Calculated properties

Bi3SbP4S4 [P1] by rVV10 (remark: doubtful: the reference from which the result counts may be unsound) => mixing energy relative to SbPS and BiPS in the P1 structure -3.876 meV atom⁻¹
Sr2ZnO3 [Pnma, No. 62], +2% biaxial strain in the (100) plane, other dimensions held by PBE0 => calculated band gap Eg 4.78 eV
Cu2GaAsSe4 [I-42m, No. 121] by r²SCAN+rVV10 => mean atomic volume 22.8 Å³ per atom
IrPt3 [Pm-3m] by GGA-PBEsol => ΔHf 0.08 eV/atom
PbHg3ZnTe5 [R3m] by optB86b-vdW+U => mean atomic volume 36.2 Å³ per atom
TiAgF6 [P-1, No. 2], +1.5% biaxial strain in the (001) plane, other dimensions held by MACE-MPA-0 (machine-learned potential) => lowest optical-branch frequency at the BZ center (negative for an imaginary mode) 37.51 cm⁻¹
Cd2Pb2AsP2Sb [C2, No. 5] by r²SCAN => lowest optical-branch frequency at the BZ center (negative for an imaginary mode) 39.72 cm⁻¹
copper(II) oxide [P4_2/mmc, No. 131], +4.5% biaxial strain in the (100) plane, other dimensions held by PET-MAD-S 1.6 (machine-learned potential) (remark: without LO-TO splitting) => top zone-centre optical mode 450 cm⁻¹; vs expt.: unstrained CuO (monoclinic tenorite, C2/c): highest zone-centre phonon 633.5 cm⁻¹ (powder, in situ Raman)
MgCdZn2TeSe3 [Cm] by PBEsol+D3(BJ) => calculated band gap Eg 1.08 eV
NbRuCuAl [F-43m, No. 216] by HSE (remark: doubtful: it includes the strain energy of another functional's geometry) => ΔHf -0.40 eV/atom
NiSn [P6_3/mmc, No. 194], on the lattice of PtSn by HSE (remark: without LO-TO splitting) => top zone-centre optical mode 157 cm⁻¹
MgCdSe2 [P-4m2, No. 115], on the lattice of MgCdS2 by HSE => calculated Eg (direct) 2.812 eV